Within PET-OMat-S+D3(BJ) (machine-learned potential), tetragonal germanium(IV) oxide (+2% [001] uniaxial strain, lateral dimensions fixed) (remark: without LO-TO splitting) is found to have a highest optical phonon frequency at Γ of 777 cm⁻¹. In experiments on unstrained GeO2 (rutile-type, P42/mnm), the highest zone-centre phonon is 873 cm⁻¹ (300 K, micro-Raman spectroscopy).
Within MACE-MPA-0 (machine-learned potential), Ni2Pt3PdSi3 (space group Amm2) (remark: without LO-TO splitting) is found to have a highest optical phonon frequency at Γ of 412 cm⁻¹.
NbSiC₂ (space group R3m) was studied in PET-OMAD-S (machine-learned potential) (remark: without LO-TO splitting), where its highest optical phonon frequency at Γ equals 719 cm⁻¹.
Hg₅S₃SeTe (space group Imm2) was studied in Stillinger-Weber (force field) (remark: without LO-TO splitting), where its highest optical phonon frequency at Γ equals 343 cm⁻¹.
Within MACE-MPA-0 (machine-learned potential), Pb₆HgZnSe₈ (space group P2/m) (remark: without LO-TO splitting) is found to have a highest optical phonon frequency at Γ of 298 cm⁻¹.
Within DFT (LDA), Sc₂InAlN₄ (space group P2/m) ((001)-plane biaxial strain: -1%) (remark: without LO-TO splitting) is found to have a highest optical phonon frequency at Γ of 708 cm⁻¹.
Mg₂ZnO₃ (space group I4/mmm) was studied in SevenNet-0 (machine-learned potential) (remark: without LO-TO splitting), where its highest optical phonon frequency at Γ equals 550 cm⁻¹.
Within PET-MAD-S 1.6 (machine-learned potential), InGaAlSb₃ (space group P3m1) (remark: without LO-TO splitting) is found to have a highest optical phonon frequency at Γ of 319 cm⁻¹.